With PBE+D3(BJ), we obtain for Al2B2N2AsP (P-6m2) ((3,3) superlattice) a volume of 14.5 Å³ per atom.

With PET-OMAD-S (machine-learned potential), we obtain for InAlAsBi (Pmm2) a volume of 29.8 Å³ per atom.

Calculations on BiLaTe2F2 (P3m1) ((1,1) superlattice) with PET-MAD-S 1.6 (machine-learned potential) yield a volume of 27.5 Å³ per atom.

With DFT-LDA, we obtain for NbTiCN (P3m1) a volume of 10.0 Å³ per atom.

Calculations on Pd2GeSi (Pmc21) with PET-OMat-S (machine-learned potential) yield a volume of 15.9 Å³ per atom.

Calculations on In2PAs (P-4m2) with PET-OMat-S (machine-learned potential) yield a volume of 28.0 Å³ per atom.

Calculations on HgPbSTe (P3m1) with GGA-PBE yield a volume of 35.9 Å³ per atom.

With GGA-PBEsol, we obtain for Al2AsP (P-4m2) ((3,3) superlattice) a volume of 21.7 Å³ per atom.

Calculations on MnCrNi2As2 (Pmm2) (1 + 1 superlattice) with PET-OMat-S (machine-learned potential) yield a volume of 13.3 Å³ per atom.

With SevenNet-0 (machine-learned potential), we obtain for Cd2MnNiS4 (P3m1) (1 + 1 superlattice) a volume of 22.1 Å³ per atom.

With GGA-PBE, we obtain for SnAgNi2 (Fm-3m) a volume of 15.0 Å³ per atom.

Calculations on GaIn3As4 (R3m) with PBE+D3(BJ) yield a volume of 27.7 Å³ per atom.

With GGA-PBE, we obtain for Ni2SeS (P-6m2) (3 + 3 superlattice) a volume of 14.5 Å³ per atom.

Calculations on fcc lanthanum (Fm-3m) with GGA-PBEsol yield a volume of 34.1 Å³ per atom. Measurements on it find a volume of 37.13 Å³/atom (diffraction).

Calculations on Ni2Mn2SeSTe2 (P3m1) ((1,1) superlattice) with GGA-PBE (remark: doubtful) yield a volume of 18.3 Å³ per atom.

Calculations on CuAu-ordered Ga2SbAs (P-4m2) ((1,1) superlattice) with r2SCAN meta-GGA yield a volume of 25.8 Å³ per atom.